DFT results

Calculations on ZrPtSe₄ (P2/m) (at a pressure of 1.5 GPa) with GFN1-xTB (tight binding) (remark: doubtful: it relaxed to a cell whose proportions differ from the given one's by over 8%) yield an average DOS within approximately ±0.2 eV of the Fermi level of 0.171 states/eV per atom. With vdW-DF, we obtain for ordered SnS₁.₅Se₀.₅ (Imm2) an effective mass of electrons of 0.41 m_e. With LDA, we obtain for CaCu5-type LaNi₅ (ε_biax = -1% in the (0001) plane) a net spin moment of 0.21 Bohr magnetons per atom. Calculations on zinc-blende AlP with AM05 yield a Poisson's ratio (Voigt–Reuss–Hill average) of 0.267, an empirical-model Hv of 6.960 GPa, a longitudinal sound velocity v_l (polycrystalline) of 7.897 km/s, an aggregate shear-wave velocity V_S of 4.450 km/s and a Debye temperature from elastic wave velocities of 537.0 K. Experiment gives AlP (F-43m) a Vickers hardness of 9.4 GPa (zincblende) and a Debye temperature of 687 K (300 K). With PBE+D3(BJ)-ATM, we obtain for low cristobalite (SiO₂) (at a pressure of 1.5 GPa) a V/N of 13.0 A^3/atom. In the lab, SiO2 (P41212) at ambient pressure shows a volume of 14.11 Å³/atom (10 K, diffraction). Calculations on InAlO₃ (R32) with PBEsol (remark: doubtful) yield a directionally averaged hole effective mass (harmonic mean) of 1.727 m_e. With SevenNet-l3i5 (machine-learned potential), we obtain for In4O4TeSe (Cmmm) a V/N of 16.7 A^3/atom. Calculations on Na₂SnPbI₆ (P4/mmm) with PBEsol yield a wavenumber of the lowest-lying optical phonon at the Brillouin zone centre (negative if imaginary) of -80.92 cm^-1.